SevenNet-0 (machine-learned potential) predicts that ordered Ca2Au2As0.5P0.5Bi (P3m1) has an elastic constant C44 of 19.19 GPa, a Poisson's ratio (Hill average) of 0.394, a longitudinal speed of sound in a polycrystal of 2.644 km/s, a transverse speed of sound in a polycrystal of 1.104 km/s and an elastic Debye temperature of 128.3 K.

HSE06 predicts that Al12NiCu (R-3) (remark: doubtful: it includes the strain energy of another functional's geometry) has an energy of formation of -0.08 eV per atom.

r²SCAN gives Sn4C3O (Cmmm) an energy of formation of 0.69 eV per atom.

HSE06 predicts that Fe5Ir4 (I4/mmm) (+1.2% shear strain between [110] and [001]) (remark: not the ground state) has a net moment of 1.78 μB per atom.

rev-vdW-DF2 predicts that C6H4ClNO (P21) ((100) biaxial strain, ε = -1%) has a theoretical band gap of 0.65 eV.

MACE-MPA-0 (machine-learned potential) predicts that ThRhAs (F-43m) has a lowest optical phonon at the zone centre (negative if imaginary) of 139.9 cm⁻¹.

LDA predicts that Zn3FeHf4 (P4/mmm) (spins antiparallel between neighbouring (001) planes) has a density of states within about 0.4 eV of the Fermi level of 0.578 states/eV per atom and a largest spin moment on one atom of 0.703 μB.

rev-vdW-DF2 predicts that Sn2MoS2Se4 (C2/m) has a net moment of 0.07 μB per atom.

PET-OMat-S (machine-learned potential) predicts that TiRu4Al3 (P4/mmm) has a lowest optical phonon at the zone centre (negative if imaginary) of 117.9 cm⁻¹.

LDA predicts that SnCuNiPd (Pmmm) (+2.4% shear deformation between [001] and [010]) has a density of states within about 0.2 eV of the Fermi level of 0.421 states/eV per atom, a mean Fermi velocity of 5.974 10⁵ m/s, an energy relative to the unstrained cell of 1.565 meV/atom and a shear stress of 1.580 GPa.

r²SCAN gives Lu2CN2O2 (P63/mmc) a theoretical smallest direct gap of 4.270 eV.

rVV10 gives C4H3N3 (Pc) (P = 6 GPa) a volume of 8.4 Å³ per atom. Measurements on C4H3N3 (Pc) at ambient pressure find a volume of 10.74 Å³/atom (158 K, diffraction).

rVV10 predicts that C10H6As4Se4 (Fmmm) has a lowest optical phonon at the zone centre (negative if imaginary) of -49.73 cm⁻¹.

HSE06 gives Ni2TaAl (P4/mmm) a bulk modulus of 198 GPa.

GGA-PBEsol predicts that Au4CoRu4 (I4/mmm) has a net moment of 0.36 μB per atom.

HSE06 gives PtTiMo2Se8 (P2/m) (P = 2 GPa) a density of states within about 0.4 eV of the Fermi level of 0.389 states/eV per atom.

GGA-PBEsol predicts that SnKRbCl6 (I-4) has an elastic constant C33 of 16.36 GPa, an elastic constant C44 of 3.93 GPa, a Poisson's ratio (Hill average) of 0.331, a longitudinal speed of sound in a polycrystal of 2.449 km/s, a transverse speed of sound in a polycrystal of 1.231 km/s and an elastic Debye temperature of 134.9 K.

GGA-PBEsol gives CuIr3Ti2Si4 (P-4m2) a volume of 14.5 Å³ per atom.

mBEEF predicts that ordered Cd0.8Hg0.2Te0.4Se0.6 (Cm) ((100) biaxial strain, ε = +1.5%) (remark: doubtful: the gap is so narrow that the bands may be crossed or inverted) has a theoretical smallest direct gap of 0.112 eV.

SG4 gives Al2B3As3Sb2 (Imm2) a theoretical band gap of 0.00 eV.

MACE-MPA-0 (machine-learned potential) predicts that Al2VTi3N2 (P-3m1) (ordered P-3m1 structure with 17% unlike-atom pairs) has a volume of 12.8 Å³ per atom.

GGA-PBEsol gives Ni2WSi2 (I4/mmm) (remark: doubtful: the cell is unstable against strain in DFT) an elastic constant C11 of 231.7 GPa, an elastic constant C12 of 274.5 GPa, an elastic constant C13 of 186.3 GPa, an elastic constant C33 of 328.9 GPa and an elastic constant C44 of 78.03 GPa.

PBEsol+DMFT predicts that Ti2YN3 (I4/mmm) has a largest lasting moment of a d shell in the paramagnet of 0.128 μB, a largest instantaneous moment of a d shell of 1.418 μB and a mass enhancement of the quasiparticles of 1.215.

PBEsol+SOC gives MnCu2GeS4 (I-42m) a net moment of 0.62 μB per atom.